Formula & Space group & Case & Method & Volume [Å³ per atom] & experiment \\
\hline
YCl & R-3m & - & rev-vdW-DF2 & 28 & - \\
ordered Ge$_{0.125}$Si$_{0.875}$ & P$\bar{4}$3m, #215 & - & r²SCAN & 20 & - \\
WTiO$_4$ & Pnc2, #30 & under uniaxial strain of -1.6% in the [100] direction & PBEsol & 11 & - \\
ordered Mg$_{0.25}$Cd$_{0.25}$Zn$_{0.5}$O & Amm2, #38 & under uniaxial strain of +2% in the [100] direction & PBEsol & 13 & - \\
InScZnO$_4$ & R3m, #160 & biaxial ε$_∥$ = -1%, (0001) plane & SevenNet-l3i5 (machine-learned potential) & 13 & - \\
CuGaOTe & P3m1, #156 & - & PBE+U & 19 & - \\
PtAgCu$_2$ & C2/m, #12 & - & EAM (force field) & 14 & - \\
MnFePt$_6$ & P4/mmm, #123 & biaxial ε$_∥$ = +1%, (100) plane & CHGNet 0.3.0 (machine-learned potential) & 15 & - \\
V$_3$CrO$_8$ & Immm, #71 & - & PBE & 10 & - \\
MgGe$_2$O$_4$ & Imma, #74 & - & MACE-MPA-0 (machine-learned potential) & 12 & - \\
LuTaO4 & P-4m2 & - & PBE & 11 & LuTaO4 (P2/c): volume = 11.92 Å³/atom (diffraction) \\
dhcp Pd & P63/mmc & - & PET-OMAD-S (machine-learned potential) & 15 & Pd (Fm-3m): volume = 14.71 Å³/atom (diffraction) \\
zirconium carbide & P6$_3$/mmc, #194 & pressure: 5 GPa & r2SCAN+rVV10+SOC & 13 & ZrC (Fm-3m) at ambient pressure: volume = 12.98 Å³/atom (298 K, diffraction) \\
GeSi15 & Amm2 & - & r²SCAN & 20 & - \\
GaInN2 & R-3m & - & PBE & 11 & - \\
PdZnAl$_6$ & Pmmm, #47 & under uniaxial strain of -2% in the [100] direction & PBE & 16 & - \\
ScVGe$_4$ & F222, #22 & biaxial ε$_∥$ = +1%, (010) plane & PBE & 17 & - \\
ordered Cd$_{0.5}$Zn$_{0.5}$Se & Cm, #8 & - & Stillinger-Weber (force field) & 25 & - \\
AgTe & P63mc & - & PBE & 31 & AgTe (Pnma): volume = 25.74 Å³/atom (diffraction) \\
ScNaZr$_2$O$_6$ & I$\bar{4}$2m, #121 & - & SevenNet-l3i5 (machine-learned potential) & 13 & - \\
PbZrN2 & P3m1 & at 3 GPa & r2SCAN+rVV10 & 19 & - \\
YAlGa & Cmcm, #63 & - & PBEsol & 20 & - \\
PbSnS3 & R3m & - & PET-OMat-S (machine-learned potential) & 27 & - \\
GeSi$_2$O$_6$ & C2, #5 & under uniaxial strain of +0.75% in the [001] direction & rigid-ion Morse (force field) & 14 & - \\